Simulation summary

With r2SCAN+U, we obtain for orthorhombic MnTaV$_{2}$O$_{8}$ (space group Cmmm) a μ_Mn of 3.43 Bohr magnetons and a μ_V of 0.89 Bohr magnetons.
Calculations on tetragonal La$_{2}$CoRh$_{3}$As$_{4}$ (space group P$\bar{4}$m2) with r²SCAN yield a density of states at the Fermi energy of 0.42 per eV per atom.
Calculations on orthorhombic BaMg$_{2}$Cu (space group Cmcm) with r²SCAN yield a volume-normalized absorption cross section of a small nanosphere in water (400–700 nm) of 21 μm²/μm³ and a volume-normalized absorption cross section of a small nanosphere in water (700–1350 nm) of 6.6 μm²/μm³.
Calculations on Au4SnGe2 (space group C2/m) with r²SCAN yield a mean Bader effective charge Q$_{B}$ of Au of -0.47 e, a mean Bader effective charge Q$_{B}$ of Sn of 0.78 e and a mean Bader effective charge Q$_{B}$ of Ge of 0.54 e.
Calculations on tetragonal LaScMgGe$_{2}$ (space group I$\bar{4}$m2) with r²SCAN yield a reflectance dip wavelength of 400 nm and a reflectance at the dip of 41 %.
With r²SCAN, we obtain for tetragonal NbWMo$_{2}$ (space group P4/mmm) an atomic volume of 16 Å³ per atom.
Calculations on tetragonal Ba$_{2}$SrAlO (space group P4/mmm) with r2SCAN+rVV10 yield a Sr–O nearest-neighbor distance of 2.52 angstrom, a Ba–O nearest-neighbor distance of 2.76 angstrom and a Ba–Al nearest-neighbor distance of 3.73 angstrom.
Calculations on orthorhombic AuInS$_{2}$ (space group Pccm) with r2SCAN+rVV10 yield a formation energy of -0.5 eV per atom.
With r²SCAN, we obtain for orthorhombic Sr$_{3}$Pd$_{2}$Au (space group Cmmm) a mean Bader effective charge Q$_{B}$ of Sr of 1.32 e, a mean Bader effective charge Q$_{B}$ of Pd of -1.35 e and a mean Bader effective charge Q$_{B}$ of Au of -1.27 e.
Calculations on CsNaTlAs (space group Imm2) with r2SCAN+rVV10 yield a hull distance of 89 meV per atom, a cohesive energy (E$_{coh}$) of 2.21 eV per atom, a mass per unit volume of 4.95 g/cm³ and a spin-orbit-corrected formation energy per atom of -0.386 eV per atom.
With r2SCAN+SOC, we obtain for Na2SbBr5 (space group C2) a magnitude of the valence-band spin splitting of 3 meV and a conduction-band spin splitting of 2 meV.
Calculations on La2Rh2CuGe3 (space group Amm2) with r²SCAN yield a G of 62.1 GPa, an elastic modulus of 157 GPa, a negative ratio of transverse to axial strain of 0.26, a mass per unit volume of 8.04 g/cm³, a bulk modulus B of 111 GPa and a Ranganathan–Ostoja-Starzewski anisotropy index of 0.17.
With r²SCAN, we obtain for orthorhombic TaV$_{6}$Mo$_{5}$ (space group Cmmm) a L* of 82, an a* coordinate in CIELAB color space of -2, a CIE 1976 b* coordinate of 3 and a chroma in the CIE L*a*b* colour space of 4.
With r2SCAN+U, we obtain for triclinic Ce$_{6}$OsBr$_{10}$ (space group P$\bar{1}$) a Ce–Os nearest-neighbor distance of 2.74 angstrom and a Ce–Br nearest-neighbor distance of 2.91 angstrom.
Calculations on monoclinic Ni$_{3}$VO$_{4}$(AsO$_{4}$) (space group C2/m) with r2SCAN+U shifted to the HSE06 gap yield a refractive index at 589 nm in a direction 35° from the a axis of 2.12, a n$_{b}$(589 nm) of 2.17 and a refractive index n for 589 nm light polarised at 35° to the c axis of 2.18.
Calculations on triclinic NaZn(OH)$_{3}$·3H$_{2}$O (space group P$\bar{1}$) with r2SCAN+rVV10 yield a compression modulus of 31 GPa.
With r²SCAN, we obtain for monoclinic Sr(BF$_{4}$)$_{2}$ (space group C2/m) an atomic volume of 11 Å³ per atom. Measurements on Sr(BF4)2 (Pbca) find a volume of 14.03 Å³/atom (296 K, diffraction).
With r²SCAN, we obtain for orthorhombic HfTa$_{3}$Co$_{2}$ (space group Fmm2) an unscreened free-electron (Drude) plasma energy of 2.83 eV, an unscreened plasma energy (minimum over polarisation directions) of 2.74 eV, a first (lowest) plasmon energy of 19.92 eV, a plasmonic quality factor −ε$_{1}$/ε$_{2}$ at 633 nm of 0.11, an absorptance averaged over the solar spectrum in the opaque limit of 37 % and a visible light transmittance of a 10 nm film of 18 %.
With r²SCAN, we obtain for Ru-99 Moessbauer spectrometry of monoclinic NaY$_{2}$RuO$_{6}$ (space group P2$_{1}$/c) a Ru IS vs. Ru metal of 0.09 mm/s, a signed quadrupole coupling constant (QCC) of Ru of 0.18 mm/s, an EFG tensor eigenvalue V$_{zz}$ for Ru of 2.39 ×10²¹ V/m² and a η of the EFG at Ru of 0.99.
Calculations on YTa2Fe3 (space group P4/mmm) with r²SCAN yield an unscreened free-electron (Drude) plasma energy of 3.37 eV, an unscreened plasma energy (minimum over polarisation directions) of 2.74 eV, a first (lowest) plasmon energy of 16.94 eV, an absorptance averaged over the solar spectrum in the opaque limit of 43 %, a visible light transmittance of a 10 nm film of 21 % and a width of the hyperbolic region of 0.00 eV.
Calculations on Ba2Te3O10 (space group C2/m) with r²SCAN yield an effective mass of holes at 2° to the a-axis of 0.52 mₑ, a m$_{h}$* along b of 0.82 mₑ and a hole mass 2° off the ab-plane normal of 15 mₑ.
With r²SCAN, we obtain for orthorhombic BaSb$_{2}$O$_{6}$ (space group Fddd) an atomic volume of 15 Å³ per atom. In the lab, BaSb2O6 (P-31m) shows a volume of 15.59 Å³/atom (294 K, diffraction).
Calculations on monoclinic Ca$_{8}$Pt$_{2}$Sn (space group C2/m) with r²SCAN yield a R(450 nm) of 44 %, a R(550 nm) of 53 %, a R(633 nm) of 54 % and a R(650 nm) of 54 %.
With r²SCAN, we obtain for tetragonal YRh$_{2}$Zn (space group P4/mmm) an occupation n_4d per Y atom of 2.3, a normalized first moment of the occupied Y 4d projected density of states about E$_{F}$ of -2.61 eV, an occupation n_4d per Rh atom of 8.6, a normalized first moment of the occupied Rh 4d projected density of states about E$_{F}$ of -1.94 eV, an occupation n_3d per Zn atom of 9.9 and a normalized first moment of the occupied Zn 3d projected density of states about E$_{F}$ of -6.85 eV.